Calculated properties

NiCo2Si6 (I4/mmm) by DFT (PBEsol) => V/N 12.6 Å³ per atom
Al3Ga2YN6 (Cm) by PET-MAD-S 1.6 (machine-learned potential) => K_0 179 GPa
WAl3 (I4/mmm) by SevenNet-0 (machine-learned potential) (remark: without LO-TO splitting) => highest Γ-point phonon frequency 249 cm^-1
CuAu-ordered InGaSb2 (P-4m2), -1% biaxial strain in the (001) plane by DFT (PBEsol) => lattice strain Δd/d_0 of the (001) planes 1.007 %
Ti2N2O (Cmc2_1) by MACE-MPA-0+D3(BJ) (machine-learned potential) => lowest zone-centre optic mode frequency (negative when imaginary) 121.2 cm^-1
RbC8 (P6/mmm), +2% biaxial strain in the (0001) plane, other dimensions held by r2SCAN+D4 => density of states within about 0.2 eV of the Fermi energy 0.227 states/eV per atom
Mo3Ni (P2/m), on the lattice of WMo3 by AM05 => density of states within about 0.2 eV of the Fermi energy 1.095 states/eV per atom, average v_F 2.926 10⁵ m/s
Sr8VPt3O16 (I-4) by PBE+U => maximum atom-resolved spin moment 0.990 μ_B
CsLuSn2O6 (I-42m) by DFT (PBEsol) => electron band mass 0.23 m₀
BiKS2 (R-3m) by DFT (PBE) => V/N 27.9 Å³ per atom; vs experimental value: volume = 27.18 Å³/atom (293 K, diffraction)
NiCuV6 (Pm-3) by DFT (PBE) (remark: without LO-TO splitting) => highest Γ-point phonon frequency 320 cm^-1
HgCd2S2Se (P3m1) by MACE-MPA-0 (machine-learned potential) => lowest zone-centre optic mode frequency (negative when imaginary) 25.13 cm^-1
TaScSr2O6 (Pmm2) by WC => V/N 13.1 Å³ per atom
ordered AgNaCl1.5Br0.5 (Pmm2), +0.8% biaxial strain in the (001) plane by PET-OMAD-S (machine-learned potential) => V/N 22.1 Å³ per atom
InScS2Te (Imm2) by DFT (PBE) => calculated VBM–CBM gap 1.62 eV
Lu2AgGe2 (P4/mbm) by PET-OMat-S (machine-learned potential) => G_VRH 53.79 GPa, E_VRH 132.7 GPa, elastic modulus C11 132.2 GPa, elastic modulus C12 64.33 GPa, elastic modulus C13 47.86 GPa, elastic modulus C33 162.3 GPa
Bi2Cd2O7 (C2/m) by r2SCAN meta-GGA => V/N 16.6 Å³ per atom
ordered Mo0.5W0.5SSe (P3m1) by DFT-LDA => calculated VBM–CBM gap 0.47 eV; vs experimental value: Mo0.5W0.5SSe (alloy, P63/mmc): optical gap = 1.74 eV (nanostructure, UV-Vis absorbance)
Tl2ZnNa6 (C2/m) by PET-MAD-S 1.6 (machine-learned potential) (remark: doubtful) => G_VRH 7.94 GPa, E_VRH 20.90 GPa, polycrystalline Poisson's ratio ν (Hill average) 0.316, speed of sound (longitudinal, polycrystalline) 2.736 km s⁻¹, shear sound speed (polycrystalline) 1.420 km s⁻¹, Debye temperature Θ_D from the average sound velocity 154.6 K
RuTiSr2O6 (P4/mmm) by DFT (PBEsol) (remark: doubtful) => spin polarization around the Fermi energy 18.52 %, maximum atom-resolved spin moment 0.343 μ_B
CdCl2 (R-3m), +2% biaxial strain in the (0001) plane by PBE+D3(BJ) => V/N 25.5 Å³ per atom; vs experimental value: unstrained CdCl2 (R-3m): volume = 24.94 Å³/atom (diffraction)
WHfO5 (Pmma), at 10 GPa by DFT (PBEsol) => V/N 12.0 Å³ per atom
SnZnCu2Se4 (I-42m), -1% uniaxial strain along [001] by DFT (PBEsol) => V/N 22.7 Å³ per atom; vs experimental value: unstrained SnZnCu2Se4 (I-42m): volume = 22.93 Å³/atom (diffraction)
ordered CuIn0.5Ga0.5O2 (P2/m), on the lattice of Cu2InAlO4 by DFT (PBEsol) => lowest zone-centre optic mode frequency (negative when imaginary) 41.87 cm^-1
W2Mo2Se3Te5 (P3m1), -2% uniaxial strain along [0001] by optB88-vdW => electron band mass 0.47 m₀
Hg2SSe (P3m1) by PET-MAD-S 1.6 (machine-learned potential) => G_VRH 14.01 GPa, E_VRH 38.42 GPa, elastic modulus C11 68.53 GPa, elastic modulus C12 42.59 GPa, elastic modulus C13 35.57 GPa, elastic modulus C33 83.33 GPa
MnZnNa2O4 (P-6m2) by PW91 => density of states within about 0.2 eV of the Fermi energy 0.540 states/eV per atom
GeI2, two-dimensional structure by DFT (PBEsol) => average nearest-neighbor distance 2.978 Å, separation of the outermost nuclei along the surface normal 3.464 Å, unit cell dimension a 4.196 Å, avg. NN distance at the Ge site (6 neighbors) 2.978 Å
Ga4Sb3P (P-43m) by PET-OMAD-S (machine-learned potential) => G_VRH 30.00 GPa, E_VRH 76.01 GPa, elastic modulus C11 81.26 GPa, elastic modulus C12 40.81 GPa, elastic modulus C44 39.08 GPa, polycrystalline Poisson's ratio ν (Hill average) 0.267
GaSc5AlN7 (Cm) by PET-OMat-S+D3(BJ) (machine-learned potential) => lowest zone-centre optic mode frequency (negative when imaginary) 115.8 cm^-1
Re3Mn3In2C2 (P4mm), +1% biaxial strain in the (110) plane by DFT (PBEsol) (remark: not the ground state) => density of states within about 0.2 eV of the Fermi energy 0.906 states/eV per atom, spin polarization around the Fermi energy -2.09 %, maximum atom-resolved spin moment 2.103 μ_B, strain energy per atom 1.635 meV atom⁻¹, mean in-plane stress (negative in compression) 2.118 GPa
MoSi2-type Hf2Cu (I4/mmm), -0.8% biaxial strain in the (001) plane by r2SCAN meta-GGA => unit cell dimension a 3.135 Å, c lattice constant 11.23 Å, density ρ 12.65 g/cm³, average nearest-neighbor distance 2.825 Å, min. Cu–1NN distance 2.825 Å, largest Cu–ligand distance in the first coordination shell 3.135 Å; vs experimental value: unstrained Hf2Cu (I4/mmm): a = 3.17, c = 11.133 Å (X-ray powder diffraction)